Task: estimate the PET-OMat-S (machine-learned potential) result for hexagonal Co2Cu2InTl in P-6m2, no. 187.
Answer: volume 15.1 Å³ per atom

Q: What does PBE+D3(BJ) give for 1T-platinum(IV) selenide?
A: The volume is 19.8 Å³ per atom.
Experiment gives PtSe2 (P-3m1) a volume of 20.18 Å³/atom (diffraction).

Q: What does HSE06@PBE give for LaLuO3 in P3m1?
A: The theoretical energy gap is 6.07 eV.
In experiments on LaLuO3 (perovskite, Pnma), the optical gap is 5.6 eV.

Q: What does MACE-MPA-0 (machine-learned potential) give for orthorhombic Fe6CoPd in Amm2, no. 38 (+0.75% shear strain between [100] and [010])?
A: The strain-induced change in total energy is 0.264 meV/atom and the shearing stress (τ) is 0.913 GPa.

Q: What does PBEsol+SOC give for tetragonal NaPAsI in P4mm, no. 99?
A: The me* is 0.26 m_e.

Task: estimate the PET-MAD-S 1.6 (machine-learned potential) result for tetragonal Zr2Ge2PCl in P4mm, no. 99.
Answer: volume 18.4 Å³ per atom

Task: estimate the GFN1-xTB (tight binding) result for tetragonal ordered Ge0.125Si0.875 in P-4m2, no. 115.
Answer: elastic tensor component C33 125.7 GPa, elastic tensor component C44 54.89 GPa, Voigt-Reuss-Hill Poisson ratio ν_VRH 0.272, HV (empirical estimate) 6.748 GPa, polycrystalline P-wave velocity 7.537 km s⁻¹ and transverse elastic wave velocity in the polycrystal 4.217 km s⁻¹

Task: estimate the DFT (PBEsol) result for cubic AgW in Pm-3m, no. 221.
Answer: DOS within ~0.2 eV of EF 1.230 states/eV per atom and avg. Fermi velocity vF 3.849 10⁵ m/s